First-principles data

* Ba2LaBiO6 (C2/m): HSE06 theoretical band gap 3.50 eV; vs observed: band gap 1.6 eV (optical absorption)
* CaSe2O5 (Pbca): HSE06 theoretical band gap 4.90 eV